DFT results

| Formula | Symmetry | Case | Method | Remark | Result | measured |
|---|---|---|---|---|---|---|
| orthorhombic AuCu4In | Cmmm, No. 65 | - | PET-OMat-S (machine-learned potential) | - | V/N 14.4 Å³/atom | - |
| rhombohedral KScBi2O6 | R3, No. 146 | R3 order with 38% unlike pairs | sX-LDA | - | calculated energy band gap 1.90 eV | - |
| rhombohedral Sc2NO | R-3m, No. 166 | - | r2SCAN meta-GGA | - | formation energy per atom -2.80 eV/atom | - |
| orthorhombic VNb2WSi4 | Pmmm, No. 47 | at 12 GPa | DFT (PBEsol) | - | N(E) within ~0.2 eV of E_F 0.576 states/eV per atom | - |
| tetragonal Ag5Al4 | I4/mmm, No. 139 | - | SCAN+rVV10 | doubtful: it includes the strain energy of another functional's geometry | formation energy per atom -0.08 eV/atom | - |
| monoclinic W4GeC | P2/c, No. 13 | - | r²SCAN-L | - | N(E) within ~0.4 eV of E_F 0.506 states/eV per atom | - |
| SnO | Pca21 | - | r²SCAN+rVV10 | - | hole eff. mass (directional harmonic avg.) 0.842 m_0; median optical transition energy 4.513 eV | - |
| cubic CaMgYTaO6 | F-43m, No. 216 | - | MS2 | - | hole eff. mass (directional harmonic avg.) 1.117 m_0 | - |
| rhombohedral Ru5Ir2Ni | R-3m, No. 166 | - | MACE-MPA-0 (machine-learned potential) | - | bulk elastic modulus 316 GPa | - |
| tetragonal CuSn3O4 | I4mm, No. 107 | - | r2SCAN meta-GGA | not the ground state; doubtful: it includes the strain energy of another functional's geometry | formation energy per atom -1.15 eV/atom | - |
| hexagonal TaSn2 | P6_422, No. 181 | - | r²SCAN+D3(BJ)-ATM | - | formation energy per atom 0.09 eV/atom | - |
| β-SnSe | Cmcm | +1.5% biaxial strain in the (001) plane | r²SCAN+rVV10 | - | unit cell dimension a 4.311 Å; c 4.189 Å; density ρ 6.074 g/cm3; ⟨d_NN⟩ 2.706 Å; minimum first-shell distance around Se 2.706 Å; first-shell Se bond distance (max.) 3.014 Å | unstrained SnSe (Pnma): density 6.18 g/cm³ (theoretical (fully dense) density) |
| 1:2 ordered perovskite barium nickel niobate | - | -2.25% uniaxial strain along [11-20], other dimensions held | PBEsol+DMFT | - | max. long-lived d moment (PM state) 1.858 Bohr magnetons; maximum instantaneous local moment of a d shell 1.903 Bohr magnetons | - |
| ludlamite H8Fe3P2O12 | - | - | HSE06 hybrid DFT | - | unit cell dimension a 9.319 Å; b-axis length 4.708 Å; c 10.55 Å; density ρ 3.129 g/cm3; ⟨d_NN⟩ 1.333 Å; lattice parameter β (conventional cell) 100.0 degrees | a = 9.324 Å (single crystal, 298 K, single-crystal X-ray diffraction, on the paper's own axes), density 3.19 g/cm³ (ludlamite) |
| ThCuPO | P4/nmm | -1% biaxial strain in the (110) plane | HSE06 hybrid DFT | - | N(E) within ~0.2 eV of E_F 0.021 states/eV per atom | - |
| InSb4Se7 | P-3m1 | - | optPBE-vdW | - | softest optical mode frequency at q = 0 (negative if unstable) 16.40 cm-1 | - |
| NaMgSbI6 | P312 | - | WC | - | calculated lowest direct band-gap energy E_dir 2.335 eV | - |
| tetragonal LaCoNiAs2 | P4/nmm, No. 129 | - | DFT (PBEsol) | - | calculated energy band gap 0.00 eV | - |
| monoclinic NiPt | P2/m, No. 10 | - | DFT (PBEsol) | - | unit cell dimension a 6.431 Å; b-axis length 2.675 Å; c 8.983 Å; density ρ 16.37 g/cm3; ⟨d_NN⟩ 2.550 Å; lattice parameter β (conventional cell) 91.65 degrees | - |
| FrCsMnF5 | Pmmm | on the lattice of FrRbMnF5 | r²SCAN+rVV10 | doubtful | hole eff. mass (directional harmonic avg.) 2.634 m_0 | - |
| monoclinic Ga2AlSb3 | Cm, No. 8 | - | mBJ | - | conduction-band effective mass 0.08 m_0 | - |
| orthorhombic In5Zn | Pmma, No. 51 | - | optPBE-vdW | doubtful: it includes the strain energy of another functional's geometry | formation energy per atom 0.05 eV/atom | - |
| tetragonal Ba2Cu4Sn3Bi | P-4m2, No. 115 | - | DFT (PBEsol) | - | formation energy per atom -0.35 eV/atom | - |
| Nb4Ru5Al | P4/mmm | - | DFT-LDA | - | calculated energy band gap 0.00 eV | - |
| trigonal HgZn5S5Se | P3m1, No. 156 | - | Stillinger-Weber (force field) | - | V/N 21.2 Å³/atom | - |
| rock-salt InP | Fm-3m | +1.6% uniaxial strain along [110] | HSE06 hybrid DFT | - | calculated energy band gap 0.00 eV | unstrained InP (F-43m): band gap 1.35 eV (300 K) |
| InGa3P3As | R3m | - | DFT (PBEsol) | - | hole eff. mass (directional harmonic avg.) 0.152 m_0 | - |
| tetragonal CoPt5Cu4 | P4/mmm, No. 123 | - | DFT (PBEsol) | - | elastic constant C13 197.8 GPa; elastic constant C33 264.8 GPa; elastic constant C44 109.9 GPa; maximum site-projected spin moment 1.987 Bohr magnetons; polycrystalline Poisson's ratio ν (Hill average) 0.340; polycrystalline P-wave velocity 4.595 km s⁻¹ | - |
| rhombohedral HgZn6Te7 | R3m, No. 160 | - | MACE-MPA-0 (machine-learned potential) | without LO-TO splitting | highest Γ-point phonon frequency 179 cm-1 | - |
| triclinic Zr3Au3Zn3Al2Ga | P-1, No. 2 | on the lattice of Ti3Au3Zn3Al2Ga | r²SCAN+SOC | - | N(E) within ~0.4 eV of E_F 0.412 states/eV per atom | - |
| CsLuCl2Br2 | R3m | at 0.5 GPa | DFT (PBEsol) | doubtful | conduction-band effective mass 1.44 m_0 | - |
| IrRuZnGa | F-43m | - | DFT (PBEsol) | - | formation energy per atom -0.22 eV/atom | - |